HSE06+D3 gives antifluorite dipotassium monoxide (Fm-3m, #225) a volume of 20.2 Å³ per atom. When it is measured, the volume is 22.22 Å³/atom (diffraction). MACE-MPA-0 (a learned potential that was trained on PBE), at its own relaxed structure and not DFT's gives niobium(V) fluoride (C2/m, #12) a formation energy of -2.98 eV per atom. In the lab, NbF5 (C2/m) shows a formation enthalpy of -1814 kJ/mol (MoF5 type). HSE06 gives Na6Si3OS8 (P2_1/c, #14) a formation energy of -1.30 eV per atom. PBE0 predicts that monoclinic boron trisulfide has a lattice constant a of 4.734 Å, a lattice constant b of 10.892 Å, a lattice constant c of 19.371 Å and a cell angle β of 91.92 degrees. RPBE predicts that Rb3Nb2AsSe11 (Cc, #9) has a formation energy of -0.71 eV per atom. PBE0 gives Ba2BiInSe5 (Cmc21) (on the r2SCAN+rVV10 structure) a computed least direct gap of 2.73 eV. PBEsol gives dipotassium sulfate (Pnma, #62) a lattice constant a of 7.451 Å, a lattice constant b of 5.747 Å and a lattice constant c of 10.052 Å. In the lab, it shows a = 7.451, b = 5.75, c = 10.04 Å (200 K, diffraction, on the paper's own axes). BLYP gives cobalt monophosphide (Pnma, #62) a formation energy of -0.39 eV per atom. Measurements on it find a formation enthalpy of -125.6 kJ/mol (298 K, relative to white phosphorus). r2SCAN+D4 gives Heusler Co2FeGe (Fm-3m, #225) a magnetic moment of 1.50 μB per atom. When it is measured, the saturation moment per atom is 1.427 μB (polycrystal, 1.8 K, VSM). BLYP, Reuss's bound, as under hydrostatic pressure gives hexavanadium tridecaoxide (C2/m, #12) a bulk modulus of 113 GPa. AM05 predicts that Magnéli phase V5O9 (P-1) has a lattice constant a of 5.444 Å, a lattice constant b of 6.987 Å, a lattice constant c of 8.303 Å, a cell angle α of 69.14 degrees, a cell angle β of 75.27 degrees and a cell angle γ of 70.65 degrees. Experimentally, it has a = 5.47 Å (four-circle X-ray diffraction, on the paper's own axes). LAK predicts that trinickel boride (Pnma, #62) has a volume of 9.6 Å³ per atom. Experimentally, it has a volume of 9.48 Å³/atom (293 K, diffraction). r2SCAN0 predicts that Pd2MnSn (Fm-3m) has a spin moment of Mn of 4.49 μB. When Pd2MnSn (Fm-3m) is measured, the ordered moment is 4.2 μB (for Mn). B3LYP predicts that vacancy-ordered double perovskite cesium hexabromotellurate(IV) (Fm-3m, #225) (lattice parameters and atomic positions from r2SCAN+rVV10) has a computed band gap of 2.91 eV. When it is measured, the optical gap is 2.2 eV (optical). HSE06 predicts that chalcopyrite copper indium ditelluride has a volume of 30.6 Å³ per atom. Experimentally, CuInTe2 (I-42d) has a volume of 29.33 Å³/atom (diffraction). HSE06+D3 gives LiClO4 (Pnma) a volume of 11.6 Å³ per atom. Experimentally, it has a volume of 12.05 Å³/atom (diffraction).